Simulation summary

r2SCAN gives SnMgSe2 (R-3m) (remark: without LO-TO splitting) an ω_max(Γ) of 229 cm-1.

PET-MAD-S 1.6 (machine-learned potential) predicts that Rb2MgCdF6 (Fm-3m) (remark: without LO-TO splitting) has an ω_max(Γ) of 490 cm-1.

PBEsol+U predicts that ZnBeS2 (Pmc2_1) (remark: without LO-TO splitting) has an ω_max(Γ) of 582 cm-1.

PBEsol gives BiMgRb (P4/nmm) (under biaxial strain of -2.25% in the (110) plane) (remark: without LO-TO splitting) an ω_max(Γ) of 247 cm-1.

r2SCAN+D3(BJ) gives Cu2S (C2/m) (remark: doubtful; without LO-TO splitting) an ω_max(Γ) of 282 cm-1.

MACE-MPA-0 (machine-learned potential) gives Zr4AuInN2 (P-6m2) (remark: without LO-TO splitting) an ω_max(Γ) of 421 cm-1.

HSE06 gives GaInP2O8 (C2) (remark: without LO-TO splitting) an ω_max(Γ) of 1195 cm-1.

PBEsol gives Ni2TiSi2 (P4/mbm) (remark: without LO-TO splitting) an ω_max(Γ) of 395 cm-1.

r2SCAN+D3(BJ) predicts that AsSeCl (P3m1) ((0001) in-plane biaxial strain of +3%, no out-of-plane cell relaxation) (remark: without LO-TO splitting) has an ω_max(Γ) of 262 cm-1.

r2SCAN+D3(BJ)-ATM predicts that TlCsO2 (R-3m) (under biaxial strain of -2.25% in the (0001) plane) (remark: without LO-TO splitting) has an ω_max(Γ) of 435 cm-1.

r2SCAN gives CdMg3TeS3 (R3m) (under uniaxial strain of +1% in the [11-20] direction) (remark: without LO-TO splitting) an ω_max(Γ) of 318 cm-1.

SOGGA gives cubic ScN (under uniaxial strain of +4.5% in the [111] direction) (remark: without LO-TO splitting) an ω_max(Γ) of 293 cm-1. Experiment gives ScN (Fm-3m) a highest zone-centre phonon of 340.7 cm⁻¹ (film, spectroscopic ellipsometry).

PET-MAD-S 1.6 (machine-learned potential) predicts that Zn2Pd2La4BC (I4/mmm) (under uniaxial strain of -1.2% in the [100] direction) (remark: without LO-TO splitting) has an ω_max(Γ) of 756 cm-1.

r2SCAN+D3(BJ) predicts that Sb4Se4BrCl3 (P3m1) (under uniaxial strain of -1.2% in the [1-100] direction) (remark: without LO-TO splitting) has an ω_max(Γ) of 225 cm-1.

r2SCAN+D3(BJ) predicts that TiNI (P4/nmm) (remark: without LO-TO splitting) has an ω_max(Γ) of 666 cm-1.

HSE06 predicts that ZnWO4 (P2/c) (-1% uniaxial strain along [010]) (remark: without LO-TO splitting) has an ω_max(Γ) of 929 cm-1. Experiment gives unstrained ZnWO4 (P2/c) a highest zone-centre phonon of 906.9 cm⁻¹ (Raman scattering).

PBEsol gives LaNiP (I41md) (on the lattice of LaNiAs) (remark: without LO-TO splitting) an ω_max(Γ) of 275 cm-1.

SevenNet-l3i5 (machine-learned potential) predicts that CuRu4Nb3 (I4/mmm) (under biaxial strain of -2.4% in the (001) plane) (remark: without LO-TO splitting) has an ω_max(Γ) of 226 cm-1.

r2SCAN gives LiRh2Al (Fm-3m) (remark: without LO-TO splitting) an ω_max(Γ) of 458 cm-1.

rigid-ion Morse (force field) gives ZrGeO4 (I4_1/a) (15 GPa) (remark: without LO-TO splitting) an ω_max(Γ) of 962 cm-1. In experiments on ZrGeO4 (I41/a) at ambient pressure, the highest zone-centre phonon is 802 cm⁻¹ (powder, Raman spectroscopy).

PBEsol predicts that SnPbTe2 (R3m) (under uniaxial strain of -2.4% in the [1-100] direction) (remark: without LO-TO splitting) has an ω_max(Γ) of 130 cm-1. Measurements on unstrained Pb0.5Sn0.5Te (alloy, cubic rocksalt, Fm-3m) find a highest zone-centre phonon of 29.04 cm⁻¹ (5 K, inelastic neutron scattering).

MACE-MPA-0 (machine-learned potential) predicts that NbScP2 (R3m) (remark: without LO-TO splitting) has an ω_max(Γ) of 302 cm-1.

PBEsol predicts that Al2Co3Nb (P4/mmm) (10 GPa) (remark: without LO-TO splitting) has an ω_max(Γ) of 416 cm-1.

r2SCAN gives In5PAs2Sb2 (Imm2) (remark: without LO-TO splitting) an ω_max(Γ) of 307 cm-1.